Calculated properties

## cubic Rh-Ni-Al compound RhNi₃Al₄ (No. 229)
DFT (PBEsol) results
volume per atom: 12.2 Å^3/atom

## tetragonal calcium palladium phosphide CaPd₂P₄ (No. 139)
r2SCAN-L results
volume per atom: 19.2 Å^3/atom

## tetragonal BeGeN₂ (No. 122)
DFT-LDA results
volume per atom: 9.1 Å^3/atom

## tetragonal silver nickel phosphide AgNiP (No. 139)
DFT-LDA results
volume per atom: 13.4 Å^3/atom

## rhombohedral BAl₆N₆As (No. 160)
DFT (PBEsol) results
volume per atom: 11.2 Å^3/atom

## monoclinic Ba₂BiTaO₆, (100)-plane biaxial strain: +2%
PET-OMat-S (machine-learned potential) results
volume per atom: 16.7 Å^3/atom

## monoclinic titanium niobium boride TiNb₃B₄ (No. 8)
PET-OMat-S (machine-learned potential) results
volume per atom: 11.3 Å^3/atom

## orthorhombic B₄NAs₃ (No. 38)
r2SCAN+D3(BJ) results
volume per atom: 11.6 Å^3/atom

## orthorhombic Tl₂Au₂Se₃S (No. 38), ε_[010] = +2.4%, uniaxial
HISS results
volume per atom: 27.6 Å^3/atom

## trigonal VTaCSe₂ (No. 156), (112̄0)-plane biaxial strain: -0.75%
HSE06+D3(BJ) results
volume per atom: 14.7 Å^3/atom

## L12 MnPt3 (Pm-3m), -0.8% biaxial strain in the (110) plane
PET-OMat-S (machine-learned potential) results
volume per atom: 15.0 Å^3/atom
observed: unstrained MnPt3 (Pm-3m): volume = 14.80 Å³/atom (diffraction)

## monoclinic Sr₂Pd₂Au₂SiGe₃ (No. 5)
DFT-LDA results
volume per atom: 19.4 Å^3/atom